Sc3PtC (Imma) by r2SCAN -> a 6.316 Å, cell length b 8.791 Å, lattice parameter c 6.271 Å
Bi4Ta2O11 (P-1), Zr_Ta center (site 1 of 2), substituted fraction x = 1/4 by HSE06 -> a 6.637 Å, cell length b 7.670 Å, lattice parameter c 9.943 Å, mean dopant–neighbour distance over the 6 closest atoms 2.092 Å, change in average atomic volume -0.364 %
TlPbBr3 (Cmcm) by HSE06 -> a 4.436 Å, cell length b 14.58 Å, lattice parameter c 11.20 Å, ρ 5.970 g cm⁻³, avg. NN distance r_NN 3.093 Å, closest atom–atom distance 3.029 Å
Fe5CoNi4, (110)-cut slab, approximately 8 Å in thickness, {310}-oriented with respect to the parent tetragonal axes by PBEsol -> a 3.491 Å, cell length b 7.853 Å, avg. NN distance r_NN 2.402 Å, thickness t measured between outermost atomic centres 6.822 Å
Au7AgIn2Sb2 (C2/m), Ge substituting for Sb, 1 in 4 by r2SCAN -> a 5.627 Å, cell length b 5.626 Å, lattice parameter c 17.01 Å, mean dopant–neighbour distance over the 5 closest atoms 2.787 Å, change in average atomic volume -0.671 %
Rb3KAu2Sb2 (Pm), Cs_Rb center (site 1 of 3), substituted fraction x = 1/12 by r2SCAN -> a 6.502 Å, cell length b 6.881 Å, lattice parameter c 7.029 Å, mean dopant–neighbour distance over the 15 closest atoms 4.049 Å, change in average atomic volume 0.759 %
MgCd3Se2Te2 (Amm2), Cl_Se center, substituted fraction x = 1/8 by r2SCAN -> a 4.527 Å, cell length b 8.987 Å, lattice parameter c 12.53 Å, mean dopant–neighbour distance over the 4 closest atoms 2.847 Å, change in average atomic volume 1.386 %
MgZr3C2 (P63/mmc) by r2SCAN -> a 3.345 Å, lattice parameter c 21.29 Å
Tl3BO3 (P63/m), Si substituting for B, 1 in 4 by r2SCAN -> a 9.506 Å, lattice parameter c 3.703 Å, mean dopant–neighbour distance over the 3 closest atoms 1.581 Å, change in average atomic volume 3.264 %
BaCoP2O7 (P-1), Ge substituting for P (site 1 of 2), 1 in 12 by r2SCAN -> a 5.315 Å, cell length b 7.360 Å, lattice parameter c 7.618 Å, mean dopant–neighbour distance over the 4 closest atoms 1.753 Å, change in average atomic volume 0.416 %
CaC2-type YC2, La_Y center, substituted fraction x = 1/8 by r2SCAN -> a 3.713 Å, lattice parameter c 6.238 Å, mean dopant–neighbour distance over the 10 closest atoms 2.725 Å, change in average atomic volume 2.904 %
Pd3Au3Ag3In4Sn2 (R3) by r2SCAN (remark: doubtful: the k-mesh, or the interpolation on it, may be too coarse) -> a 7.833 Å, lattice parameter c 17.02 Å
Hf4P3O (Cmmm) by r2SCAN -> a 7.182 Å, cell length b 10.11 Å, lattice parameter c 3.585 Å, ρ 10.50 g cm⁻³, avg. NN distance r_NN 2.456 Å, average nearest-neighbor distance around Hf (CN = 6) 2.537 Å
WIr3Co2 (C2/m) by r2SCAN -> a 8.800 Å, cell length b 2.700 Å, lattice parameter c 7.501 Å, ρ 18.00 g cm⁻³, avg. NN distance r_NN 2.615 Å, β angle of the conventional unit cell 114.6 deg
Cd4Hg3Te7 (P1) by r2SCAN -> a 4.649 Å, cell length b 10.37 Å, lattice parameter c 11.37 Å
Ga4SnSb2Te (I-42m), Bi_Te center, substituted fraction x = 1/4 by r2SCAN -> a 6.149 Å, lattice parameter c 12.45 Å, mean dopant–neighbour distance over the 4 closest atoms 2.739 Å, change in average atomic volume 0.112 %
V2Sn2S5Se3 (Pm), As_Se center (site 2 of 3), substituted fraction x = 1/6 by r2SCAN+D3(BJ) -> a 6.490 Å, cell length b 3.600 Å, lattice parameter c 11.03 Å, mean dopant–neighbour distance over the 3 closest atoms 2.607 Å, change in average atomic volume -0.931 %
Si2GeSn (P-4m2), P substituting for Sn, 1 in 8 by PBEsol -> a 4.045 Å, lattice parameter c 5.742 Å, mean dopant–neighbour distance over the 4 closest atoms 2.351 Å, change in average atomic volume -2.213 %
Fe11Si5 (Pm-3m), Mn_Si center (site 1 of 3), substituted fraction x = 1/10 by PBEsol -> a 5.510 Å, mean dopant–neighbour distance over the 8 closest atoms 2.400 Å, change in average atomic volume 0.428 %
ZrAgIn2 (P4/mmm) by r2SCAN -> a 4.434 Å, lattice parameter c 4.232 Å
Hf3Ti5Si8 (Pm), Al_Si center (site 7 of 8), 6.25% Al-doped by r2SCAN -> a 6.677 Å, cell length b 3.690 Å, lattice parameter c 10.21 Å, mean dopant–neighbour distance over the 9 closest atoms 2.669 Å, change in average atomic volume 0.794 %
SrBiBS4 (C2/m) by r2SCAN -> a 14.46 Å, cell length b 6.200 Å, lattice parameter c 7.598 Å, ρ 4.345 g cm⁻³, avg. NN distance r_NN 2.190 Å, β angle of the conventional unit cell 102.2 deg
InSnBi (F-43m), Hg_In center, substituted fraction x = 1/8 by r2SCAN -> a 7.396 Å, mean dopant–neighbour distance over the 4 closest atoms 3.150 Å, change in average atomic volume -0.495 %
MoAs2 (C2/m) by r2SCAN -> a 9.069 Å, cell length b 3.325 Å, lattice parameter c 7.742 Å, β angle of the conventional unit cell 119.3 deg; vs lab value: a = 9.07, b = 3.3, c = 7.73 Å (powder, X-ray diffraction, on the paper's own axes)